{"formula": "GeSiCSn", "sg": "Pmm2", "case": "at p = 16 GPa", "xc": "DFT (r2SCAN)", "electronic density of states near the Fermi level (within about 0.2 eV) [states/eV per atom]": 0.212, "average v_F [10⁵ m/s]": 9.466}
{"formula": "Al4HgNi", "sg": "R-3m", "case": "(0001) plane strained biaxially by -3%", "xc": "DFT (PBEsol)", "electronic density of states near the Fermi level (within about 0.2 eV) [states/eV per atom]": 0.294, "E_strained − E_unstrained [meV atom⁻¹]": 14.92, "average in-plane stress (σ_xx + σ_yy)/2 (tensile > 0) [GPa]": -4.723}
{"formula": "NbNi", "sg": "R-3m", "xc": "DFT (LDA)", "electronic density of states near the Fermi level (within about 0.2 eV) [states/eV per atom]": 0.973, "average v_F [10⁵ m/s]": 4.521}
{"formula": "Zn3In", "sg": "Pmm2", "xc": "DFT (PBEsol)", "electronic density of states near the Fermi level (within about 0.2 eV) [states/eV per atom]": 0.341, "average v_F [10⁵ m/s]": 11.35}
{"formula": "HfWO4", "sg": "Cmmm", "case": "(001) plane strained biaxially by +1.2%", "xc": "DFT (PBE)", "electronic density of states near the Fermi level (within about 0.2 eV) [states/eV per atom]": 0.737, "E_strained − E_unstrained [meV atom⁻¹]": 2.788, "average in-plane stress (σ_xx + σ_yy)/2 (tensile > 0) [GPa]": 3.521}
{"formula": "TiWSSe3", "sg": "P3m1", "xc": "DFT (LDA)", "electronic density of states near the Fermi level (within about 0.2 eV) [states/eV per atom]": 0.233}
{"formula": "SnCu3Ag3Sb", "sg": "Pmm2", "case": "at p = 16 GPa", "xc": "DFT (PBE)", "electronic density of states near the Fermi level (within about 0.2 eV) [states/eV per atom]": 0.210}
{"formula": "WS2", "sg": "P-3m1", "xc": "DFT (LDA)", "electronic density of states near the Fermi level (within about 0.2 eV) [states/eV per atom]": 0.383, "Voigt–Reuss–Hill shear modulus [GPa]": 46.32, "E_VRH [GPa]": 112.7, "elastic tensor component C11 [GPa]": 219.8, "elastic tensor component C12 [GPa]": 16.10, "elastic tensor component C13 [GPa]": 41.06, "measured": "WS2 (P63/mmc): Young's modulus 302.4 GPa (monolayer)"}
{"formula": "HfTi2CrN4", "sg": "Pmmm", "case": "(001) plane strained biaxially by +2%", "xc": "rSCAN", "electronic density of states near the Fermi level (within about 0.2 eV) [states/eV per atom]": 0.406, "spin polarization P close to the Fermi level [%]": -1.80, "highest spin magnetic moment among all atomic sites [μ_B]": 2.637}
{"formula": "MoW2Ge3Si3", "sg": "I4mm", "case": "(001) plane strained biaxially by -1%", "xc": "DFT (PBEsol)", "electronic density of states near the Fermi level (within about 0.2 eV) [states/eV per atom]": 0.194, "E_strained − E_unstrained [meV atom⁻¹]": 4.397, "average in-plane stress (σ_xx + σ_yy)/2 (tensile > 0) [GPa]": -4.807}
{"formula": "HfTi4CN4", "sg": "R3m", "case": "(0001) plane strained biaxially by -1.5%", "xc": "DFT (LDA)", "electronic density of states near the Fermi level (within about 0.2 eV) [states/eV per atom]": 0.340, "E_strained − E_unstrained [meV atom⁻¹]": 7.860, "average in-plane stress (σ_xx + σ_yy)/2 (tensile > 0) [GPa]": -8.786}
{"formula": "Ni4PtCoFe4", "sg": "Pm", "case": "(001) plane strained biaxially by +4.5%", "xc": "DFT (PBEsol)", "electronic density of states near the Fermi level (within about 0.2 eV) [states/eV per atom]": 0.992, "spin polarization P close to the Fermi level [%]": -62.62, "highest spin magnetic moment among all atomic sites [μ_B]": 2.852}
{"formula": "AuMg3", "sg": "P63/mmc", "xc": "PBE+D3(BJ)", "remark": "doubtful", "electronic density of states near the Fermi level (within about 0.2 eV) [states/eV per atom]": 0.298}
{"formula": "HfTiGe2Si2", "sg": "C2", "case": "fixed TiTaGe2Si2 cell", "xc": "DFT (PBEsol)", "electronic density of states near the Fermi level (within about 0.2 eV) [states/eV per atom]": 0.331}
{"formula": "Nb2Ta3TiC3", "sg": "Cm", "case": "(001) plane strained biaxially by +2%", "xc": "DFT (r2SCAN)", "electronic density of states near the Fermi level (within about 0.2 eV) [states/eV per atom]": 0.479, "E_strained − E_unstrained [meV atom⁻¹]": 15.37, "average in-plane stress (σ_xx + σ_yy)/2 (tensile > 0) [GPa]": 8.538}
{"formula": "WMnSr2O6", "sg": "Fm-3m", "case": "fixed Sr2CuWO6 cell", "xc": "AM05", "electronic density of states near the Fermi level (within about 0.2 eV) [states/eV per atom]": 0.287, "spin polarization P close to the Fermi level [%]": 27.11, "highest spin magnetic moment among all atomic sites [μ_B]": 3.927, "measured": "unstrained WMnSr2O6 (P21/c): ordered moment 4.54 μB (for Mn, 2.4 K, neutron powder diffraction)"}
{"formula": "PbGa2MnO6", "sg": "P-6m2", "xc": "DFT (PBEsol)", "electronic density of states near the Fermi level (within about 0.2 eV) [states/eV per atom]": 0.152, "spin polarization P close to the Fermi level [%]": -0.03, "highest spin magnetic moment among all atomic sites [μ_B]": 3.523}
{"formula": "Hg2BaAs2", "sg": "I4/mmm", "case": "uniaxial ε_[110] = +2.4%, ε_⊥ = 0", "xc": "LAK", "electronic density of states near the Fermi level (within about 0.2 eV) [states/eV per atom]": 0.334}
{"formula": "ErRePt4", "sg": "F-43m", "xc": "DFT (PBEsol)", "electronic density of states near the Fermi level (within about 0.2 eV) [states/eV per atom]": 1.609, "spin polarization P close to the Fermi level [%]": -46.21, "highest spin magnetic moment among all atomic sites [μ_B]": 2.687}
{"formula": "MoSi2-type CuHf2", "case": "fixed Hf2Pd cell", "xc": "DFT (PBEsol)", "electronic density of states near the Fermi level (within about 0.2 eV) [states/eV per atom]": 0.587, "average v_F [10⁵ m/s]": 3.644}
{"formula": "MnY2BaO5", "sg": "Immm", "xc": "DFT (PBE)", "electronic density of states near the Fermi level (within about 0.2 eV) [states/eV per atom]": 0.218, "spin polarization P close to the Fermi level [%]": -46.08, "highest spin magnetic moment among all atomic sites [μ_B]": 3.810}
{"formula": "B2 PdCu", "sg": "Pm-3m", "case": "(001) plane strained biaxially by -2%", "xc": "AM05", "remark": "doubtful", "electronic density of states near the Fermi level (within about 0.2 eV) [states/eV per atom]": 0.668}
{"formula": "GeSc2Te4", "sg": "R3m", "xc": "rev-vdW-DF2", "electronic density of states near the Fermi level (within about 0.2 eV) [states/eV per atom]": 0.218}
{"formula": "Fe2Co3Ag3", "sg": "P4mm", "case": "-0.75% uniaxial strain along [001]", "xc": "DFT (PBEsol)", "electronic density of states near the Fermi level (within about 0.2 eV) [states/eV per atom]": 0.772, "highest spin magnetic moment among all atomic sites [μ_B]": 2.831}
{"formula": "La3Ag3Si2Ge", "sg": "P-6", "case": "-1% biaxial strain in the (0001) plane", "xc": "DFT (PBEsol)", "remark": "doubtful", "electronic density of states near the Fermi level (within about 0.2 eV) [states/eV per atom]": 0.205}
{"formula": "Sc2SeTe2", "sg": "P-6m2", "xc": "DFT (PBE)", "remark": "doubtful", "electronic density of states near the Fermi level (within about 0.2 eV) [states/eV per atom]": 0.060}
{"formula": "ZnMn6GeC2", "sg": "P4/mmm", "case": "uniaxial [001] strain of +0.5%", "xc": "AM05", "electronic density of states near the Fermi level (within about 0.2 eV) [states/eV per atom]": 0.769, "spin polarization P close to the Fermi level [%]": -31.49, "highest spin magnetic moment among all atomic sites [μ_B]": 1.804}
{"formula": "MoCrN2", "sg": "P-3m1", "xc": "DFT (LDA)", "remark": "doubtful", "electronic density of states near the Fermi level (within about 0.2 eV) [states/eV per atom]": 0.683, "average v_F [10⁵ m/s]": 4.309}
{"formula": "NiCoRuSi6", "sg": "P3m1", "case": "at p = 4.5 GPa", "xc": "DFT (r2SCAN)", "electronic density of states near the Fermi level (within about 0.2 eV) [states/eV per atom]": 0.299}
{"formula": "FeAl", "sg": "Pm-3m", "case": "+1.2% biaxial strain in the (001) plane", "xc": "DFT (PBE)", "electronic density of states near the Fermi level (within about 0.2 eV) [states/eV per atom]": 1.134, "average v_F [10⁵ m/s]": 2.992, "spin polarization P close to the Fermi level [%]": -75.87, "highest spin magnetic moment among all atomic sites [μ_B]": 0.755, "E_strained − E_unstrained [meV atom⁻¹]": 2.682, "average in-plane stress (σ_xx + σ_yy)/2 (tensile > 0) [GPa]": 2.866, "measured": "unstrained FeAl (Pm-3m): ordered moment 0 μB (for Fe)"}
{"formula": "Pt2Ir2GeSi3", "sg": "Pm", "case": "(001) plane strained biaxially by -1%", "xc": "DFT (PBE)", "electronic density of states near the Fermi level (within about 0.2 eV) [states/eV per atom]": 0.152, "E_strained − E_unstrained [meV atom⁻¹]": 3.203, "average in-plane stress (σ_xx + σ_yy)/2 (tensile > 0) [GPa]": -3.324}
{"formula": "FeTe", "sg": "P63/mmc", "case": "on the lattice of MnTe", "xc": "revTPSS", "electronic density of states near the Fermi level (within about 0.2 eV) [states/eV per atom]": 1.339, "highest spin magnetic moment among all atomic sites [μ_B]": 3.071, "measured": "unstrained FeTe (P4/nmm): ordered moment 2 μB (for Fe)"}